{"compound": "InAlPBi", "space_group": "R3m", "system": "-3% biaxial strain in the (0001) plane", "method": "DFT (PBEsol)", "remark": "doubtful", "N(E) within ~0.2 eV of E_F [states/eV per atom]": 0.050}
{"compound": "HfTaS2Te2", "system": "2D sheet, -0.5% biaxial strain in its plane", "method": "r2SCAN+rVV10", "N(E) within ~0.2 eV of E_F [states/eV per atom]": 0.463, "E_strain [meV/atom]": 0.656, "average in-plane stress σ_2D (+ tensile, − compressive) [N/m]": -0.420}
{"compound": "CrTiHfN3", "space_group": "Imm2", "system": "+2% biaxial strain in the (001) plane, other dimensions held", "method": "BLYP", "N(E) within ~0.2 eV of E_F [states/eV per atom]": 0.382, "spin polarization ratio near the Fermi energy [%]": -22.54, "max. atomic spin moment m_s [μ_B]": 2.306}
{"compound": "ZrSiTe", "space_group": "P4/nmm", "method": "optB88-vdW", "N(E) within ~0.2 eV of E_F [states/eV per atom]": 0.242, "Hill-averaged shear modulus G_H [GPa]": 38.76, "Young's modulus E in the Hill approximation [GPa]": 92.48, "C11 [GPa]": 173.0, "C12 [GPa]": 31.54, "C13 [GPa]": 27.18}
{"compound": "GaAl3", "space_group": "Cmmm", "method": "DFT (PBEsol)", "N(E) within ~0.2 eV of E_F [states/eV per atom]": 0.389, "Hill-averaged shear modulus G_H [GPa]": 21.27, "Young's modulus E in the Hill approximation [GPa]": 58.32, "ν_VRH": 0.371, "polycrystalline longitudinal sound velocity [km/s]": 5.211, "transverse elastic wave velocity in the polycrystal [km/s]": 2.360}
{"compound": "ZrS2", "space_group": "Fm-3m", "method": "GFN1-xTB (tight binding)", "N(E) within ~0.2 eV of E_F [states/eV per atom]": 0.644, "mean Fermi velocity ⟨v_F⟩ [10⁵ m/s]": 1.250}
{"compound": "CdSnHg2Te4", "space_group": "Pmmm", "method": "WC", "N(E) within ~0.2 eV of E_F [states/eV per atom]": 0.382}
{"compound": "Al", "space_group": "Fm-3m", "method": "DFT (PBE)", "N(E) within ~0.2 eV of E_F [states/eV per atom]": 0.409, "mean Fermi velocity ⟨v_F⟩ [10⁵ m/s]": 14.19, "Hill-averaged shear modulus G_H [GPa]": 27.86, "Young's modulus E in the Hill approximation [GPa]": 74.74, "ν_VRH": 0.342, "polycrystalline longitudinal sound velocity [km/s]": 6.522, "experimental value": "shear modulus = 26 GPa (bulk), Young's modulus = 70 GPa (bulk), Poisson's ratio = 0.34, longitudinal speed of sound = 6.4 km/s (isotropic material)"}
{"compound": "ThCo2", "space_group": "P6/mmm", "method": "r2SCAN+rVV10", "remark": "doubtful: the average over energy may be far from the value at the Fermi level itself, and can even change the other way", "N(E) within ~0.2 eV of E_F [states/eV per atom]": 1.204}
{"compound": "Fe2OS", "space_group": "P3m1", "method": "DFT (PBEsol)", "remark": "not the ground state; doubtful", "N(E) within ~0.2 eV of E_F [states/eV per atom]": 0.626, "mean Fermi velocity ⟨v_F⟩ [10⁵ m/s]": 2.391, "spin polarization ratio near the Fermi energy [%]": 30.20, "max. atomic spin moment m_s [μ_B]": 1.751}
{"compound": "Ti4Al2CN", "space_group": "P-3m1", "method": "vdW-DF-C09", "N(E) within ~0.2 eV of E_F [states/eV per atom]": 0.459}
{"compound": "Nb2Se5", "space_group": "I4/mmm", "system": "at 2 GPa", "method": "r2SCAN meta-GGA", "N(E) within ~0.2 eV of E_F [states/eV per atom]": 0.467}